Task: estimate the DFT (LDA) result for cubic CsPbF₃ (+1% biaxial strain parallel to (001)).
Answer: volume 21.3 Å³/atom
In the lab, unstrained CsPbF3 (Pm-3m) shows a volume of 21.77 Å³/atom (diffraction).

Task: estimate the PBE+D3(BJ) result for ordered GaTe₀.₂₅Se₀.₇₅ (space group P3m1).
Answer: lattice constant a 3.859 Å, lattice constant c 32.15 Å, density 5.153 g/cm³, mean distance to the nearest neighbour 2.492 Å, shortest distance from Se to its first shell of neighbours 2.503 Å and longest distance from Se to its first shell of neighbours 2.508 Å

Q: What does rSCAN give for Ga₆BSi₂ (space group P-62m)?
A: The theoretical band gap is 0.00 eV.

Task: estimate the DFT-PBE result for the zirconium rhodium bismuth antimonide Zr₂Rh₂BiSb (space group R3m) (uniaxially strained by +1.5% along [0001], zero transverse strain).
Answer: mean distance to the nearest neighbour 2.751 Å, shortest distance from Bi to its first shell of neighbours 2.797 Å and longest distance from Bi to its first shell of neighbours 2.837 Å

Task: estimate the WC result for chalcopyrite MgSiN₂ (space group I-42d).
Answer: theoretical smallest direct gap 3.609 eV
Measurements on MgSiN2 (Pna21) find a smallest direct gap of 6.35 eV (film, optical transmittance).

Q: What does DFT (LDA) give for ordered ScAl₀.₅Ga₀.₅O₃ (space group R3) (+3.6% biaxial strain parallel to (0001))?
A: The electron effective mass is 0.58 m_e.

Q: What does DFT-PBEsol give for pyrochlore Y₂Hf₂O₇ (P = 8 GPa)?
A: The volume is 12.2 Å³/atom.

Q: What does PET-OMAD-S+D3(BJ) (machine-learned potential) give for ScGaSb2 (space group P3m1)?
A: The volume is 30.2 Å³/atom.

Q: What does DFT-PBE give for ordered MgTe₀.₂₅Se₀.₇₅ (space group P-43m)?
A: The volume is 28.6 Å³/atom.

Task: estimate the PET-MAD-S 1.6 (machine-learned potential) result for Ag2GaAlS4 (space group Aem2).
Answer: shear modulus (Hill average) 11.05 GPa, Young's modulus (Hill average) 31.21 GPa, highest zone-centre vibration of the computed cell 468.8 cm⁻¹ and energy relative to the I-4 order 67.60 meV/atom

Task: estimate the DFT (LDA) result for HfTiSe4 (space group Pc) (remark: doubtful: the gap is so narrow that the bands may be inverted).
Answer: hole mass (harmonic mean over directions) 0.366 m_e

Task: estimate the DFT-PBE result for intermetallic CoAg (space group R-3m).
Answer: density 9.505 g/cm³, mean distance to the nearest neighbour 2.715 Å, lattice constant a 2.715 Å, lattice constant c 13.69 Å and mean distance from the Co site to its 12 nearest neighbours 2.742 Å

Task: estimate the SevenNet-0 (machine-learned potential) result for intermetallic RuCo₂Cu (space group C2/m) (+1.2% uniaxial strain parallel to [010]) (remark: not the ground state).
Answer: energy relative to the unstrained cell 0.636 meV/atom and uniaxial stress, positive in tension 1.418 GPa

Q: What does DFT (LDA) give for ZrSnS3Se (space group P3m1) (+1.5% biaxial strain in the (0001) plane, other dimensions held)?
A: The theoretical band gap is 0.49 eV.

Q: What does DFT-PBE give for the ruthenium nickel carbide RuNiC (space group Fdd2)?
A: The formation energy is 0.20 eV/atom.

Task: estimate the HSE06@PBE result for InAlSb2 (space group P-4m2) (-2.25% biaxial strain in the (001) plane).
Answer: theoretical smallest direct gap 0.949 eV

Task: estimate the SevenNet-l3i5 (machine-learned potential) result for K3Sb (space group P63/mmc) (+2% biaxial strain in the (0001) plane, other dimensions held) (remark: without LO-TO splitting).
Answer: highest zone-center phonon 116 cm-1

Task: estimate the PBE+D3 result for the gallium selenide Ga₂Se₃ (space group P6₁22).
Answer: theoretical band gap 1.14 eV
In experiments on Ga2Se3 (phase not stated), the band gap is 2.0 eV.

Task: estimate the r2SCAN+D3(BJ) result for AlB₃N₄ (space group Imm2) (P = 1 GPa).
Answer: longest distance from Al to its first shell of neighbours 1.685 Å and change in volume -2.986 %

Q: What does DFT-HSE06 give for the yttrium scandium gallium nitride YScGaN₃ (space group P3m1)?
A: The theoretical smallest direct gap is 2.861 eV.

Task: estimate the PBE+U result for the silver manganese oxide Ag₅MnO₄ (space group Pmn2₁).
Answer: theoretical gap between filled and empty bands at the mesh's k-points, which can be wider than the band gap (0 if under 0.1 eV) 0.00 eV

Task: estimate the AM05 result for intermetallic TiMoCo₄ (space group F-43m).
Answer: density of states within about 0.2 eV of the Fermi level 1.705 states/eV per atom

Task: estimate the DFT (LDA) result for the chromium manganese telluride CrMnTe₂ (space group Pnnm) (+1.5% biaxial strain parallel to (001)).
Answer: lattice constant a 5.990 Å, lattice constant b 6.771 Å, lattice constant c 3.801 Å, density 7.801 g/cm³, mean distance to the nearest neighbour 2.675 Å and shortest distance from Te to its first shell of neighbours 2.673 Å

Q: What does HSE06@PBE give for ordered W₀.₇₅Mo₀.₂₅S₀.₅Se₁.₅ (space group P3m1) (-1.6% biaxial strain parallel to (0001))?
A: The theoretical band gap is 1.03 eV.